{"formula": "TaMo", "sg": "Pm-3m", "xc": "PET-OMat-S (machine-learned potential)", "V/N [A^3/atom]": 16.8}
{"formula": "ordered TaGe0.5Si1.5", "sg": "Amm2", "xc": "PBE", "V/N [A^3/atom]": 15.1}
{"formula": "Gd2NBr3", "sg": "P-1", "observed": "volume = 26.43 Å³/atom (diffraction)", "xc": "PBE+U", "V/N [A^3/atom]": 29.1}
{"formula": "NbW2Mo2", "sg": "Cm", "case": "+3.6% isotropic strain within the (001) plane", "xc": "r2SCAN", "V/N [A^3/atom]": 16.9}
{"formula": "Pt3PdGeSi3", "sg": "Pm", "case": "-1% biaxial strain in the (100) plane", "xc": "PBEsol", "V/N [A^3/atom]": 15.0}
{"formula": "LaCoO3", "sg": "Imma", "observed": "LaCoO3 (Pm-3m): volume = 11.15 Å³/atom (diffraction)", "xc": "PBEsol", "V/N [A^3/atom]": 11.0}
{"formula": "TiGeO4", "sg": "P-4m2", "case": "under 4 GPa pressure", "xc": "PBE", "V/N [A^3/atom]": 9.9}
{"formula": "ordered NiP0.5As0.5", "sg": "C2/m", "xc": "SevenNet-l3i5 (machine-learned potential)", "V/N [A^3/atom]": 13.4}
{"formula": "ordered SiS0.25Se1.75", "sg": "C2", "xc": "PBE", "V/N [A^3/atom]": 27.0}
{"formula": "ordered HgS0.4Se0.6", "sg": "I-4m2", "xc": "PBE", "V/N [A^3/atom]": 29.2}
{"formula": "ordered Sc0.8In0.2N", "sg": "R-3m", "case": "+2% isotropic strain within the (0001) plane", "xc": "PET-OMat-S (machine-learned potential)", "V/N [A^3/atom]": 12.2}
{"formula": "zinc-blende ZnS", "sg": "F-43m", "observed": "volume = 19.78 Å³/atom (diffraction)", "xc": "PBE", "V/N [A^3/atom]": 20.0}